First-principles data

compound; space group; system; theory; remark; cell volume per atom [Å3/atom]; observed
La4TeSe3At4; Cm; -; PET-MAD-S 1.6+D3(BJ) (machine-learned potential); -; 40; -
AsPdSb; Pmn21, No. 31; -; GGA-PBEsol; -; 21; -
Al2N3Sc; Imm2, No. 44; -; vdW-DF-C09; -; 12; -
GaGe2SnSr2Zn4; Amm2, No. 38; -; r²SCAN; -; 21; -
ordered Zn0.25Cd0.75S0.5Se0.5; Cm, No. 8; -; GGA-PBEsol; -; 25; -
BeHg3Mg2Te6; P3m1, No. 156; -; r²SCAN; -; 33; -
ordered YAl0.5In0.5Br4; P-1, No. 2; -; r2SCAN+rVV10; -; 34; -
Pb3S3Se2Sn2; R3m, No. 160; -; GGA-PBEsol; -; 26; -
Ga2Pt3Zn; P4/mmm, No. 123; -; HSE12s; -; 15; -
AgGaPtZn; P4mm, No. 99; -; vdW-DF3-opt2; -; 16; -
N2Te; Fd-3m, No. 227; -; r²SCAN; doubtful; 26; -
Au2HgGeTe4; I-42m; -; r²SCAN; -; 32; -
AlNbO6Pb2; Fm-3m, No. 225; -; HSE; -; 12; -
AlMg3Y4; P4/mmm, No. 123; -; r²SCAN; -; 27; -
GaLiO2; I-42d, No. 122; -; DFT-LDA; -; 11; GaLiO2 (Pna21): volume 10.75 Å³/atom (diffraction)
Ru3Al5; P4mm; -; MS-B86bl; -; 15; -
Hf2S2Se4Sn; P3m1, No. 156; +2% uniaxial strain parallel to [11-20]; HSE06+D3(BJ); -; 23; -
Lu4N2SeTe2; C2/m, No. 12; -; GGA-PBEsol; -; 23; -
Pd5PtAg2; P2/m; -; DFT-LDA; -; 15; -
ordered Ga0.25Al1.75NSb; R3m, No. 160; -; PET-OMAD-S (machine-learned potential); -; 17; -
Cd3HgSTe3; P3m1; -0.5% uniaxial strain along [11-20]; r2SCAN+D4+SOC; -; 32; -
Na2NiO4Zn; P2/m, No. 10; +1.2% uniaxial strain parallel to [100]; PET-MAD-S 1.6 (machine-learned potential); -; 10; -
CdHg2Zn3Te6; Pmm2; -; Stillinger-Weber (force field); -; 31; -
Sb2Sc3Se; Immm, No. 71; -; PET-OMAD-S (machine-learned potential); -; 23; -